Calculated properties

With r2SCAN+rVV10//rev-vdW-DF2, we obtain for adsorbed SiF2N(CH3)2 on Si-terminated tetragonal WSi2(112) (remark: the same calculation in rev-vdW-DF2 missed its lab check) a formation energy with gas-phase CH4, NH3, SiH4, HF and H2 molecules as reference of -3.01 eV. With r²SCAN, we obtain for a freestanding 0.67-nm-thick (110)-oriented thin film of Rh in Fm-3m (slab of 5 atomic layers, ordered Cl adlayer (9.8 atoms/nm²) on the top surface, 300 K, transport along [1-10]) (remark: not checked against measurements; magnetic here, unlike the bulk, perhaps spuriously; functionals differ widely on its moments; the adsorbed atoms are so close that they probably repel and overlap) a ballistic electrical conductance per unit transverse length of 14.7 G₀/nm, a specific ballistic conductance Gb/A of 1.69 ×10¹⁵ S/m², a ratio of ballistic conductance per cross-sectional area to that of the bulk of 0.730, an electrical conductivity normalized to the bulk value for the same constant relaxation time of 0.541, a percentage of ballistic conductance carried by majority-spin electrons of 57 % and a ballistic conductance relative to the clean film along the same crystal direction of 1.09. With r²SCAN, we obtain for CaCu5 in P6/mmm a unit-cell parameter a of 5.0483 Å and a unit-cell parameter c of 4.0021 Å. As measured, it has a = 5.082, c = 4.078 Å. Calculations on the half-reaction [PtCl3(OH)2(H2O)]⁻(aq) + 2 H⁺(aq) + 2 e⁻ → [PtCl3(H2O)]⁻(aq) + 2 H2O with DLPNO-CCSD(T)/CBS//B3LYP-D4 plus ωB97M-V/SMD solvation with no outer waters (remark: the same calculation in ωB97M-V/SMD missed its lab check; the method's mean absolute error on like measurements is 0.29 V; a species may have a lower form) yield a standard reduction potential on the SHE scale of 1.22 V. Calculations on gaseous SnF2Br2⁺ (doublet, cation of: dibromodifluorotin) with ωB97X-D3(BJ) yield a ZPE correction of 0.156 eV, a harmonic wavenumber of the lowest-frequency vibration of 78 cm^-1 and a largest harmonic wavenumber of 730 cm^-1. Calculations on an O atom (bonded to 1 In and 2 Ga at 1.86 to 2.08 Å) in amorphous InGaZnO_x (In/Ga/Zn molar ratio 2/1/1) (sample 5, generated by quenching, no defect introduced) with LAK on r2SCAN geometries (remark: such values missed their lab check; a learned potential made the glass) yield a ¹⁷O NMR quadrupolar coupling parameter C_Q of 4.54 MHz. Calculations on the 12 O atoms (those within 4 Å of the defect) at interstitial H (charge -1; as H on metal; nearest metals Zn at 1.7 Å, Zn at 1.8 Å, In at 2.2 Å, Zn at 3.3 Å and Zn at 3.3 Å) in amorphous In-Zn oxide (In:Zn = 1:1) with r²SCAN (remark: not checked against measurements; a learned potential made the glass; usually not the lowest form at this charge; includes a lasting rearrangement of the glass; without the cell's charged background, about 0.2 eV higher per unit of positive charge) yield an average O 1s XPS binding-energy shift (initial-state approximation, referenced to the same atoms without the defect) of -0.12 eV. With ωB97M-V//ωB97X-D3(BJ), we obtain for the gas-phase dissociation Ru(CO)4(OH2)⁻ (in loosely held pieces) → Ru(CO)3(OH2)⁻ (as loosely held pieces) + CO (remark: not checked against measurements) a dissociation energy (T = 0 K) of 1.66 eV. Calculations on 2H-MoSe2 (space group P63/mmc) with P replacing 2.08% of the Se atoms (6.7×10²⁰ cm⁻³) (layered bulk crystal, periodic neutral dopants, pristine r2SCAN+rVV10 cell, no SOC) with r2SCAN on r2SCAN+rVV10 geometries (remark: the same calculation in HSE06 missed its lab check) yield a calculated Δ(EC − EV) of the pristine host with the same density p of jellium-compensated holes of 0.009 eV. Calculations on the metal with the most spin at an O vacancy (charge +1) in amorphous InGaZnO4 (cooled at 3 K/ps) with HSE06 on r2SCAN geometries (remark: not checked against measurements; a learned potential made the glass; this method's Ga and In couplings were 30 to 70% too small in two measured radicals; the isotropic part lacks core polarization; such forms are almost never the stable ones; some sites may ionize in a larger cell) yield an isotropic ⁶⁹Ga hyperfine coupling (mean over 19 sites where that is Ga) of 1819 MHz, an isotropic ⁶⁹Ga hyperfine coupling (lowest of 19 sites where that is Ga) of 554 MHz, an isotropic ⁶⁹Ga hyperfine coupling (highest of 19 sites where that is Ga) of 3172 MHz and a scatter (1σ) of the isotropic ⁶⁹Ga hyperfine coupling (over 19 sites where that is Ga) of 699 MHz. With rev-vdW-DF2, we obtain for Ni(CH2CCH2)Cp adsorbed on Si-terminated NiSi2(111) a shortest adsorbate-to-substrate Ni–Si bond distance of 2.35 Å, a shortest bond between an Ni atom of the adsorbate and an Ni atom of the surface of 2.54 Å, a shortest adsorbate-to-substrate C–Si bond distance of 1.93 Å, a maximum Ni-C bond length within the adsorbate of 2.22 Å and a longest C–C bond in the adsorbed species of 1.51 Å. With RPBE, we obtain for an adsorbed Cu monomer on Ta(110) with a quarter monolayer of Cu alloyed into the top layer (remark: the same calculation in r2SCAN+rVV10 missed its lab check on metal adatoms; the added element's arrangement is assumed) an adsorption energy relative to the free atom (negative = bound) of -3.041 eV. With transition-state theory on rev-vdW-DF2//r2SCAN+rVV10, we obtain for the reaction [C4H9S]* + MoCl5 → Cl* + [C4H9S]MoCl4* at a full inhibitor layer of butanethiol (bound by BuSH → C4H9S* + ½ H2; 5.9 per nm²), less one molecule per cell, on clean molybdenum (110) surface (at a gas pressure of 10 Pa, in a 1.54 nm² simulation cell) (remark: not checked against measurements; from a constrained structure, not a true saddle; the adsorbed precursor is ionized, so this holds only at about one per cell; the top may be a constrained point on the way into the layer; with estimated vibrations) an Arrhenius activation energy of the reaction from the adsorbed state at 400 °C of 0.61 eV and a log10 k_fwd (k_fwd in s⁻¹, adsorbed reactant) at 400 °C of 7.6. With HSE06 on r2SCAN geometries, we obtain for an H atom (neighbours Ga at 1.70 Å (which has 3 O), Ga at 1.76 Å (3 O); nearest O at 2.60 and 2.73 Å) at an O vacancy holding one H (charge +1; as H on metal; the missing O was bonded to 2 Ga and 1 Zn; nearest metals Ga at 1.8 Å, Ga at 2.1 Å, Ga at 3.2 Å, Zn at 3.4 Å and Zn at 3.4 Å) in amorphous InGaZnO_x (In/Ga/Zn molar ratio 1/1/2) (remark: such values missed their lab check, which had only other elements; a learned potential made the glass; includes a lasting rearrangement of the glass) a ²H quadrupole coupling constant C_Q of 0.076 MHz and a quadrupolar asymmetry of 0.25. Calculations on gaseous Rh(allyl)(CO) (name: (allyl)(carbonyl)rhodium) with ωB97X-D3(BJ) yield a ZPE correction of 2.158 eV. Calculations on a parallel bilayer of BN sliding from Ab Bc to Ab Ca stacking (under a vertical pressure of 0.5 GPa, sites lettered from the bottom, anions in capitals) with LDA (remark: not checked against measurements) yield a shear DW energy (FK model) of 0.807 eV/nm, a tensile domain wall energy (Frenkel-Kontorova model) of 1.306 eV/nm and a tensile domain wall width (Frenkel-Kontorova model) of 9.75 nm. With B2GP-PLYP-D3(BJ)//ωB97X-D3(BJ), we obtain for the gas-phase ion-pair formation e⁻ + TaO(OMe)2 → Ta(OMe)2⁺ + O⁻ + e⁻ (remark: not checked against measurements; a ground state's spin is unsure) a 0 K thermochemical threshold energy of 12.97 eV. With a mean-field microkinetic model on r2SCAN+rVV10//rev-vdW-DF2 (worse than guessing on published processes), we obtain for Ru(acac)3-based thermal ALD of ruthenium on ruthenium (10-15) with B2H6 as the reactant gas (doses: 10 Pa for 2 s then 100 Pa for 10 s, with 5 s purges, acac: acetylacetonate) (remark: this model missed its lab check; every site acts as a step edge in the model; the precursor already loosens a ligand as it lands; the model has no sink for the precursor's carbon, so any that stays limits growth; saturation is unsure, as dense layers rebuild the surface; no growth of Ru, with solid B favoured; that may be false, as this functional puts deposition too far uphill) a net number of Ru atoms deposited per unit area per cycle at 200 °C of 0.00 atoms/nm², a net number of Ru atoms deposited per unit area per cycle at 300 °C of 0.00 atoms/nm² and a net number of Ru atoms deposited per unit area per cycle at 400 °C of 0.00 atoms/nm². With transition-state theory on HSE06-D3(BJ)//r2SCAN+rVV10, we obtain for the reaction CH3* + H* → CH4(g) (recombinative desorption) at two neighbouring atoms of a step's edge (Si-CH3 and Si-H) on otherwise H-covered 4H-SiC(000-1) with bilayer steps (2.62 nm² cell) (remark: r2SCAN+rVV10 missed its lab check on barriers; a spin crossing wasn't calculated; a state with two lone dangling bonds may have a lower, spin-polarized form) a base-10 logarithm of the barrier-crossing rate constant in s⁻¹ at 1100 °C of 0.6, a base-10 logarithm of the barrier-crossing rate constant in s⁻¹ at 1350 °C of 2.6 and a base-10 logarithm of the barrier-crossing rate constant in s⁻¹ at 1600 °C of 4.1. Calculations on wurtzite Zn0.67Mg0.33O doped with Hf (4.17% of cation sites), charge-compensated by cation vacancies (4.17% of cation sites) (zero stress, one Zn28Mg16Hf2O48 special quasirandom structure (SQS)) with r2SCAN+rVV10 (remark: not checked against measurements) yield an a lattice parameter of 3.293 Å and a c lattice parameter of 4.978 Å. Calculations on the Si-N cleavage reaction in the SiN_x wet etch by aqueous HF (model cluster Si(NH2)2F-NHSiH3) (6 extra explicit H2O, [etchant] = 1 M, associative pathway) with ωB97M-V/C-PCM//B3LYP-D4 (remark: this method missed its lab check) yield a ΔGRC relative to isolated reactants (T = 25 °C) of 21.7 kJ mol⁻¹, a Gibbs free energy of the first transition state (Si-F bond formation) relative to the separated reactants at 25 °C of 39.8 kJ mol⁻¹, a free energy of intermediate 1 (adduct) at 25 °C with respect to the separated reactants of -25.7 kJ mol⁻¹, a Gibbs energy of the Si–O bond-forming transition state (TS2) at 25 °C measured from the reactants at infinite separation of 12.6 kJ mol⁻¹, a ΔG(IM2) relative to isolated reactants (adduct, T = 25 °C) of 0.7 kJ mol⁻¹ and a G_rel of the 3rd intermediate (adduct, T = 25 °C, zero at isolated reactants) of -10.3 kJ mol⁻¹. Calculations on 1,3-cyclohexadiene adsorbed on hydroxylated α-Al2O3(0001), with 15.3 bridging OH per nm² (undissociated, 0.73 molecules/nm²) with r2SCAN+rVV10 yield a deformation energy of the surface of 0.04 eV, a deformation energy of the adsorbate of 0.01 eV, an adsorbate-slab interaction energy, excluding deformation energies of -0.65 eV and a dispersion component of the adsorption energy from the nonlocal correlation functional of -0.34 eV. With scalar-relativistic LDA, we obtain for a neutral Sc atom interacting with a neutral Sn atom in vacuum (lowest state identified, atoms colliding head-on, vs. initial relative kinetic energy) (remark: not checked against measurements) a turning-point distance for a collision energy of 1000 eV of 0.603 Å and a turning-point distance for a collision energy of 3000 eV of 0.4147 Å. With B2GP-PLYP-D3(BJ)//ωB97X-D3(BJ), we obtain for the gas-phase dissociative ionization e⁻ + RhCp → Rh + Cp⁺ + 2 e⁻ (remark: not checked against measurements; a ground state's spin is unsure; an atom's spin-orbit lowering may be too small) a 0 K thermochemical threshold energy of 11.42 eV. With ωB97M-V//ωB97X-D3(BJ), we obtain for the gas-phase dissociation ZrCl3(OMe)⁺ → ZrCl3 + OCH3⁺ (rearranged) (remark: not checked against measurements) a dissociation energy (T = 0 K) of 1.57 eV. With r2SCAN+rVV10, we obtain for zb-ZnO:Sr with Sr on 16.7% of cation sites (zero stress, one Zn40Sr8O48 special quasirandom structure (SQS)) (remark: not checked against measurements) an a lattice parameter of 4.675 Å. Calculations on a surface N atom (bonded to 3 Ta, and to Hf of the adsorbate; level with the adsorbate-free surface's top heavy atom) beside the adsorbed product of the step N-H* + HfCl4 → N-HfCl3* + HCl on θ-TaN(0001), with a full layer of NH in the places of the next N (areal coverage of 1.12 per square nanometer) with r2SCAN on r2SCAN+rVV10 geometries (remark: an idealized termination; the product may have lower forms) yield a net Bader charge of the nitrogen atom in the ground state of -1.51 e and a Bader atomic charge q(N) in the core-hole final state, hole charge counted of -1.31 e. With B2GP-PLYP-D3(BJ)//ωB97X-D3(BJ), we obtain for the gas-phase DEA process e⁻ + As(CF3) → As + CF3⁻ (remark: not checked against measurements) a 0 K thermochemical threshold energy of 0.60 eV. Calculations on H in place of O at the 180° domain wall on (100) in polar orthorhombic (Pca21) HfO2 (with the tetragonal pattern reversed and the polar layers in register, charge +1, defect at (0.25, 0.75, 0.25) of the non-polar parent's cell, 3-fold O site, one defect per 51 Å² of wall) with LDA on r2SCAN+rVV10 geometries (remark: not checked against measurements; uncorrected for its images' field, which can attract the wall) yield an abs(E_domain 1 − E_domain 2) of the defect of 0.000 eV. With r2SCAN-D4//ωB97X-D3(BJ), we obtain for gaseous GeCl(OMe) (name: chloro(methoxo)germanium) (remark: not checked against measurements) a vertical ionization potential of 10.09 eV, an adiabatic ionization potential of 9.46 eV, an EA_v of 0.53 eV, an AEA of 0.88 eV and an anion VDE of 1.30 eV. Calculations on Zr replacing Ge (ZrGe) in Ge4Se3S in P-1 (ordered alloy, 2i site coordinated by 1 S and 2 Se, average bond length 2.53 Å, elemental reservoirs) with r2SCAN+rVV10 with HSE06 band edges (remark: a lower state may be missing; not checked against measurements) yield a formation energy with the Fermi level at midgap of -1.78 eV and an energetically most favorable charge state, Fermi level halfway between VBM and CBM of 1 e. With transition-state theory on rev-vdW-DF2//r2SCAN+rVV10, we obtain for MoCl5 adsorbed on a full inhibitor layer of HCOOH (bound by HCOOH → CHO2* + ½ H2; 5.6 per nm²), less one molecule per cell, on TiN (100), bare (at a gas pressure of 10 Pa, in a 1.78 nm² simulation cell) (remark: not checked against measurements; with estimated vibrations) a base-10 logarithm of the equilibrium fractional coverage of the intact adsorbate at 400 °C, without reactions of -0.4.